At the r2SCANh level, Lu$_{16}$O$_{16}$TeSe$_7$ (C2/m) shows a net spin moment of 0.00 μ_B/atom. According to r2SCAN, In$_3$Al$_8$BiP$_{12}$ (P1) has a net spin moment of 0.00 μ_B/atom. At the vdW-DF3-opt2 level, BaCu (P63/mmc) shows a net spin moment of 0.00 μ_B/atom. At the r2SCAN+U level, BaV$_{10}$O$_{17}$ (C2/c) (remark: the magnetic order is undecided) shows a net spin moment of 0.36 μ_B/atom. At the r2SCAN+rVV10 level, manganese(II) antimonate (P$\bar{3}$1m) shows a net spin moment of 0.00 μ_B/atom. Measurements on it find a saturation moment per atom of 0.5444 μB (powder, in a saturating field, 2.4 K, pulsed-field magnetisation up to 25 T). According to r2SCAN, La$_2$Ni$_3$Ge$_5$ (Ibam) has a net spin moment of 0.00 μ_B/atom. At the r2SCAN+rVV10 level, CaCdSeS (P3m1) shows a net spin moment of 0.00 μ_B/atom. According to r2SCAN, HfTaV$_4$ (F$\bar{4}$3m) (remark: the magnetic order is undecided) has a net spin moment of 0.32 μ_B/atom. According to r2SCAN, AgSb$_2$As (P4mm) has a net spin moment of 0.00 μ_B/atom. According to PBEsol, Mg2ZrIr3 (Cmmm) has a net spin moment of 0.00 μ_B/atom. At the rev-vdW-DF2 level, LiSbO2 (C2/c) shows a net spin moment of 0.00 μ_B/atom. According to r2SCAN, Ba8ScRh7F40 (P-1) has a net spin moment of 0.00 μ_B/atom. According to r2SCAN+rVV10, ZnPbSbAs (Cc) has a net spin moment of 0.00 μ_B/atom. At the r2SCANh level, LaY$_7$V$_8$O$_{32}$ (I$\bar{4}$) shows a net spin moment of 0.00 μ_B/atom. According to HSE06+D3, Mg$_8$In$_8$OSe$_{16}$S$_3$ (P$\bar{3}$m1) has a net spin moment of 0.00 μ_B/atom. At the r2SCAN level, MgZn3Te4 (I-42m) shows a net spin moment of 0.00 μ_B/atom. According to r2SCAN, Ti$_3$Se (Cmcm) has a net spin moment of 0.00 μ_B/atom. According to r2SCAN, Ca$_7$NiSc$_{16}$Se$_{32}$ (C2/m) has a net spin moment of 0.00 μ_B/atom. According to r2SCAN, Dy11S16 (P21212) (remark: 4f moments left out) has a net spin moment of 0.00 μ_B/atom. According to r2SCAN+U+rVV10, Sc$_3$MoO$_6$ (R$\bar{3}$) has a net spin moment of 0.00 μ_B/atom. At the r2SCAN+rVV10 level, Sr$_4$Nb$_3$O$_{10}$ (I4/mmm) shows a net spin moment of 0.00 μ_B/atom. At the r2SCAN+rVV10 level, TlHoTe$_4$ (P4/nbm) (remark: 4f moments left out) shows a net spin moment of 0.00 μ_B/atom. At the r2SCAN+rVV10 level, Mo3S3I (R-3) shows a net spin moment of 0.00 μ_B/atom. According to HSEsol, Ga16MoTe7Se32 (I4/m) (remark: the magnetic order is undecided) has a net spin moment of 0.07 μ_B/atom. At the r2SCAN+U level, LiTiVO$_4$ (P4$_3$) shows a net spin moment of 0.00 μ_B/atom. At the r2SCAN+rVV10 level, Sr3ZrO5 (I4/mcm) shows a net spin moment of 0.00 μ_B/atom. At the r2SCAN level, NbNi$_2$Ir (Cmcm) shows a net spin moment of 0.00 μ_B/atom. According to r2SCAN, LiHf$_{36}$Sn$_{18}$P$_{17}$ (P$\bar{3}$m1) has a net spin moment of 0.00 μ_B/atom. According to r2SCAN+rVV10, La$_4$PtSe$_3$ (Cmmm) has a net spin moment of 0.00 μ_B/atom. According to HSE06+D3, arsenic monoselenide (P2$_1$/c) has a net spin moment of 0.00 μ_B/atom. According to r2SCAN, NaHf$_3$N$_4$ (P6$_3$/mmc) has a net spin moment of 0.00 μ_B/atom. According to r2SCAN+rVV10, Cu2ZnSiTe2S2 (Fmm2) has a net spin moment of 0.00 μ_B/atom.